compound  space group  system  method  remark  ionization potential (IP) [eV]  observed
BaAgAs  P63/mmc  (11-20) surface, 4.5 Å film  r2SCAN  -  3.44  -
ordered In0.75Al0.25As(010)  Cm  6.3 Å thick film  revTPSS  -  5.03  -
Lu2Si3N4O3  P-421m  (100) surface, 11.4 Å film  r2SCAN  -  4.85  -
chalcopyrite CuInSe2(110)  I-42d  4.1 Å thick film  HSEsol  -  5.96  CuInSe2 (I-42d): ionisation energy 5.65 eV (single crystal, (011) face, photoelectron spectroscopy)
Al2NP(11-20)  R3m  5.2 Å thick film  PBEsol+D3(BJ)  -  5.23  -
InI  -  (010)-oriented film, thickness ~12 Å, Na replacing the outermost In atoms  r2SCAN  -  4.08  -
wurtzite CdS(10-10)  -  14.3 Å thick film  SCAN  -  6.22  CdS (P63mc): ionisation energy 7.26 eV (photoemission)
SrLi4CTe(11-20)  R3m  4.3 Å thick film  PBE  doubtful: the cells may differ in a second way, such as a distortion that only some of them made, so their differences needn't come from the stated change  3.00  -
CdI2-type MgI2  -  2D slab, 2 ML  LDA  -  6.46  -
HfSnS2Se2  P2/m  2D slab, 1 layer thick  r²SCAN+D3(BJ)  -  6.46  -
Al4TeSeS2  -  sheet  MS2  doubtful  5.67  -
MoSeTe  Cm  sheet, 2 layers  vdW-DF  doubtful  4.84  -
MgGeO3(100)  C2/m  5.3 Å thick film  LDA  -  6.57  -
Mg2ZnO3(010)  Immm  8.6 Å thick film  PBEsol0  -  6.42  -
ordered GaSe0.5S0.5  P3m1  2D slab, 2 ML  HSE06@PBE  doubtful  6.40  -
Zr2TiSe6  -  sheet  HSE06  -  5.92  -